DFT results

With DFT (PBEsol), we obtain for Mo1 Ta4 Ti1 (C2/m) (-0.75% [100] uniaxial strain) (remark: without LO-TO splitting) a highest Γ-point phonon frequency of 239 cm-1.
With DFT (r2SCAN), we obtain for Au2 Cd1 S3 Si1 Te1 (Cm) (remark: without LO-TO splitting) a highest Γ-point phonon frequency of 482 cm-1.
Calculations on Cd4 Se1 Sn2 Te5 (P3m1) (fixed Sn₂Ge₄SeTe₅ cell) with DFT (PBEsol) (remark: without LO-TO splitting) yield a highest Γ-point phonon frequency of 148 cm-1.
With DFT (r2SCAN), we obtain for V3Cr2W7 (Immm) (+3.6% biaxial strain in the (100) plane, other dimensions held) (remark: without LO-TO splitting) a highest Γ-point phonon frequency of 287 cm-1.
With MACE-MPA-0 (machine-learned potential), we obtain for Ni1 Y1 Zr2 (P4mm) (remark: without LO-TO splitting) a highest Γ-point phonon frequency of 181 cm-1.
Calculations on Al1 As1 O4 (F4̄3m) with PBE0-1/3 (remark: without LO-TO splitting) yield a highest Γ-point phonon frequency of 1152 cm-1.
Calculations on H6 Na2 Pd1 (Fm3̄m) (ε = +3% along [001], all other strain components zero) with DFT (PBEsol) (remark: without LO-TO splitting) yield a highest Γ-point phonon frequency of 1958 cm-1.
With SevenNet-0 (machine-learned potential), we obtain for Ca2 O8 Si3 (C2/m) (remark: without LO-TO splitting) a highest Γ-point phonon frequency of 776 cm-1.
Calculations on B2 Nb1 W2 (P4/mbm) with SevenNet-0 (machine-learned potential) (remark: without LO-TO splitting) yield a highest Γ-point phonon frequency of 578 cm-1.
With DFT (PBEsol), we obtain for Be1 Cd3 Se2 Te2 (Cmm2) (remark: without LO-TO splitting) a highest Γ-point phonon frequency of 421 cm-1.
Calculations on AuCd2AlS4 (I-42m) with DFT (r2SCAN) (remark: without LO-TO splitting) yield a highest Γ-point phonon frequency of 424 cm-1.
With HISS, we obtain for C3 Mg2 (C2/m) ((100) plane strained biaxially by +1.5%) (remark: without LO-TO splitting) a highest Γ-point phonon frequency of 1768 cm-1.
Calculations on Ba5Sb2OS (P4/mmm) with hybrid DFT (HSE06) (remark: without LO-TO splitting) yield a highest Γ-point phonon frequency of 261 cm-1.
With PET-OMat-S (machine-learned potential), we obtain for As1 Bi3 Ga2 In2 (Pmm2) (remark: without LO-TO splitting) a highest Γ-point phonon frequency of 187 cm-1.
With DFT (r2SCAN), we obtain for Nb2Si3C5 (P3m1) (remark: without LO-TO splitting) a highest Γ-point phonon frequency of 809 cm-1.
With PET-MAD-S 1.6 (machine-learned potential), we obtain for Ba1 Cu1 Ga1 Pd1 (R3m) (remark: without LO-TO splitting) a highest Γ-point phonon frequency of 201 cm-1.
With DFT (PBEsol), we obtain for InSnSb (P3m1) (remark: without LO-TO splitting) a highest Γ-point phonon frequency of 123 cm-1.
Calculations on K1 Na1 P1 Rb1 (F4̄3m) with DFT (PBEsol) (remark: without LO-TO splitting) yield a highest Γ-point phonon frequency of 154 cm-1.
Calculations on La2Sc3P4As (Imm2) (+2.4% biaxial strain in the (010) plane) with DFT (r2SCAN) (remark: without LO-TO splitting) yield a highest Γ-point phonon frequency of 319 cm-1.
Calculations on As3 Cd1 O6 Tl1 (R3) with DFT (PBEsol) (remark: without LO-TO splitting) yield a highest Γ-point phonon frequency of 781 cm-1.
With DFT (r2SCAN), we obtain for Bi1 S2 Ti1 (P6̄m2) (fixed TiBiSe₂ cell) (remark: without LO-TO splitting) a highest Γ-point phonon frequency of 349 cm-1.
With EAM (force field), we obtain for Ta4 Ti1 (R3̄m) ((0001) biaxial strain, ε∥ = -3.6%, ε⊥ = 0) (remark: without LO-TO splitting) a highest Γ-point phonon frequency of 265 cm-1.
With DFT (PBEsol), we obtain for Al4 La1 Y1 (F4̄3m) (remark: without LO-TO splitting) a highest Γ-point phonon frequency of 362 cm-1.
With DFT (r2SCAN), we obtain for Ba2 Sb1 (Fm3̄m) (remark: without LO-TO splitting) a highest Γ-point phonon frequency of 107 cm-1.
Calculations on Cd1 Fe2 Ti8 Zn1 (I4/mmm) (+0.75% [001] uniaxial strain) with PET-OMat-S (machine-learned potential) (remark: without LO-TO splitting) yield a highest Γ-point phonon frequency of 328 cm-1.
With AM05, we obtain for Sr2Ca2Bi2S (I4/mmm) (remark: without LO-TO splitting) a highest Γ-point phonon frequency of 386 cm-1.
Calculations on MoVS3Se (P3m1) with rVV10 (remark: without LO-TO splitting) yield a highest Γ-point phonon frequency of 410 cm-1.
With PET-MAD-S 1.6 (machine-learned potential), we obtain for HgCd4STe4 (R3m) (remark: without LO-TO splitting) a highest Γ-point phonon frequency of 259 cm-1.
With DFT (r2SCAN), we obtain for Be1 Te1 (F4̄3m) (under +2.25% shear between [110] and [001]) (remark: without LO-TO splitting) a highest Γ-point phonon frequency of 464 cm-1. In the lab, Be1 Te1 (F-43m) shows a highest zone-centre phonon of 461 cm⁻¹ (film, Raman scattering).
With hybrid DFT (HSE06), we obtain for Al1 Ni1 Zn1 (Pmmm) (remark: without LO-TO splitting) a highest Γ-point phonon frequency of 372 cm-1.
Calculations on Cl5 Fr2 Na3 (C2/m) with hybrid DFT (HSE06) (remark: without LO-TO splitting) yield a highest Γ-point phonon frequency of 188 cm-1.
With DFT (PBEsol), we obtain for beta-BaHfP₂O₈ ((0001) plane strained biaxially by +0.75%) (remark: without LO-TO splitting) a highest Γ-point phonon frequency of 1180 cm-1.